the Boltzmann equation for a metal (r²SCAN, scaled by Ziman's formula, with PBEsol's spin-orbit correction) gives ThPtAl6 (P4/mmm) a r2SCAN Ziman electron-phonon resistivity at 77 K, SOC-corrected where applicable of 4.39 μΩ-cm.

r²SCAN+U gives Bi4MnFe3O12 (P1) a shear modulus G of 46 GPa and a Young's modulus of elasticity of 120 GPa.

HSE06, on the structure from r²SCAN+U predicts that CrTi2O5 (P-1) has an ion-clamped dielectric constant of 5.48.

r²SCAN+rVV10 gives ordered Ga0.5Al0.5Sb (R3m) a largest eigenvalue of κ_lat (r2SCAN, phonon BTE, T = 300 K) of 41.33 W/m·K.

r²SCAN gives Sc5Ti3N8 (R-3m) a ΔHf of -2.09 eV atom⁻¹.

rev-vdW-DF2 predicts that TlSrBr3 (Cmcm) has a ΔHf of -1.66 eV atom⁻¹.

r²SCAN+rVV10 with independent particles and HSE06's gap, where absorption reaches 1 per μm gives SrSn3Te4 (P4/mmm) a photon energy at which the absorption coefficient reaches 1 μm⁻¹ of 0.69 eV.

GGA-PBEsol gives the (210) surface of Ti6AuIn (Pm-3) a surface energy of 2.13 J/m2.

r²SCAN predicts that Zr2Cu7 (C2/m) has a ΔHf of -0.17 eV atom⁻¹.

r²SCAN predicts that cubic SrMoO3 (Pm-3m) has a ΔHf of -2.64 eV atom⁻¹. Experimentally, it has a formation enthalpy of -306 kcal/mol (298 K).

Boltzmann equation in r²SCAN, with Li's mass set to 107.9 gives LiCuGa2Te4 (I-4) (temperature: 300, mass of: Li, mass: 107.9) a directionally averaged κL at 300 K from the r2SCAN phonon BTE with one element's mass altered of 4.40 W/m·K, a largest principal value of the r2SCAN BTE lattice thermal conductivity tensor at 300 K with the mass of one element artificially altered of 4.55 W/m·K, a lattice thermal conductivity along the least conductive direction at 300 K (BTE, r2SCAN, one element's atomic mass modified) of 4.32 W/m·K, a lattice thermal conductivity anisotropy κ_max/κ_min at 300 K with one element's mass changed (BTE, r2SCAN) of 1.05, a direction-averaged κL at 300 K without isotope scattering (r2SCAN phonon BTE, modified atomic mass for one element) of 4.50 W/m·K and a mean relative phonon linewidth at 300 K (BTE, r2SCAN, one element's mass changed) of 1.74 %.

r²SCAN gives LaNiCuGe2 (P4/nmm) a ΔHf of -0.67 eV atom⁻¹.

AMSET without the carriers' screening of phonons (r²SCAN's bands fitted to HSE06's, with spin-orbit coupling) predicts that As2Se2S (C2/m) has an n-type Seebeck coefficient S (10¹⁹ cm⁻³, 600 K, AMSET) of -293 μV K⁻¹, an inverse electron lifetime due to polar phonons in the impurity-free crystal at 600 K of 112.2 per ps and a ratio of POP to total scattering rate for electrons in the pristine crystal at T = 600 K of 90 %.

a fit to the RPA's screening (on r²SCAN's bands) gives Li2GeS3 (Cc) a range-separation parameter μ of 1.21 Å⁻¹.

r²SCAN predicts that Ra4OF6 (P4_2/nmc) has a κph,a (300 K, r2SCAN BTE) of 3.99 W/m·K, a BTE-calculated b-direction phonon thermal conductivity κph at 300 K in r2SCAN of 3.99 W/m·K, a c-axis lattice thermal conductivity at 300 K from the Boltzmann transport equation with r2SCAN of 3.44 W/m·K, a Λ50 at 300 K (phonon BTE, r2SCAN) of 56.0 nm, an isotopically pure average lattice thermal conductivity at 300 K (r2SCAN, BTE) of 3.81 W/m·K and a 4-phonon to total scattering rate ratio for heat-carrying modes (phonon BTE, r2SCAN, 300 K) of 7.7 %.

r²SCANh gives Cu2CdSiSe4 (I-42m) a computed band gap of 1.44 eV.

r²SCAN+rVV10 predicts that cubic sodium tetraselenoantimonate (I-43m) has a density of 4.11 g/cc, a decomposition energy ΔEd (compound minus competing phases) of -3 meV per atom and an E_coh of 3.00 eV atom⁻¹.

r²SCAN gives AsPO5 (P2_12_12_1) an incompressibility of 119 GPa.

r²SCAN gives Tb3Ag3Ga8 (Immm) a density of 8.57 g/cc, a decomposition energy ΔEd (compound minus competing phases) of -1 meV per atom and a DOS at the Fermi level of 0.20 per eV per atom.

r²SCAN+U predicts that lepidocrocite (iron(III) oxyhydroxide) (Cmc2_1) has a volume per atom of 9.3 Å³/atom. Experiment gives FeO(OH) (Cmc21) a volume of 9.32 Å³/atom (diffraction).

r²SCAN predicts that Y5Ir4Si10 (P4/mbm) has a vF (rms) of 3.96 10⁵ m/s, an intraband plasma frequency for a-axis polarisation of 2.02 eV, an ωp,b of 2.02 eV and a Drude plasma frequency for E ∥ c of 4.07 eV.

r²SCAN+U gives TiV3O9 (C2/m) a volume per atom of 11.9 Å³/atom.

r²SCAN predicts that ZrTi3 (P6/mmm) has a shear modulus G of 51 GPa and a Young's modulus of elasticity of 131 GPa.

PBEsol, with HSE06's band energies gives Zn3BeTe4 (I-42m) (carriers: both) an electron mobility μe along the most favorable axis, from full electron–phonon matrix elements of 570 cm²/(V s), an electron mobility perpendicular to the c axis in a tetragonal, trigonal or hexagonal crystal of 570 cm²/(V s), an electron mobility along the c axis of a tetragonal, trigonal or hexagonal crystal of 470 cm²/(V s), a μ(m*_DOS/m0)^(3/2) for electrons of 82 cm²/(V s), an electron momentum relaxation time of 67 fs and a magnitude of the Seebeck coefficient at an electron concentration of 10¹⁸ cm⁻³ in that model of 330 μV K⁻¹.